Simulation summary

crystal; space group; case; functional; remark; result; measured
In2O3; C2/m; -; DFT (PBEsol); -; mean electron effective mass 0.12 m_e; In2O3 (cubic, Ia-3): electron mass = 0.3 m_e
Sn3SeTe2; P-3m1; +0.5% uniaxial strain along [0001]; DFT (PBEsol); -; "energy relative to the unstrained cell 0.103 meV/atom; uniaxial stress, positive in tension 0.232 GPa"; -
cubic AlCo4Nb; F-43m; -; r2SCAN meta-GGA; -; "density of states within about 0.2 eV of the Fermi level 1.169 states/eV per atom; shear modulus (Hill average) 99.49 GPa; Young's modulus (Hill average) 262.2 GPa; elastic constant C11 349.7 GPa; elastic constant C12 184.7 GPa; elastic constant C44 112.8 GPa"; -
tetragonal CdPt2W; P4/mmm; -; PET-OMat-S (machine-learned potential); -; volume 16.6 Å³/atom; -
hexagonal dipotassium disulfide; P6_3/mmc; initial structure: wurtzite; rSCAN; doubtful: it includes the strain energy of another functional's geometry; energy relative to the P-62m structure 769.8 meV/atom; -
cubic TiYF6; Fm-3m; +1% biaxial strain parallel to (110); WC; -; net magnetic moment 0.12 μB/atom; -
open-framework silicon (Si24); -; uniaxially strained by -0.8% along [001]; PET-OMat-S (machine-learned potential); -; volume 21.9 Å³/atom; unstrained Si (Fd-3m): volume = 20.02 Å³/atom (298 K, diffraction)
rhombohedral InRu4Nb3; R-3m; +1.5% (0001) biaxial strain, out-of-plane dimension fixed; DFT-LDA; -; density of states within about 0.2 eV of the Fermi level 1.146 states/eV per atom; -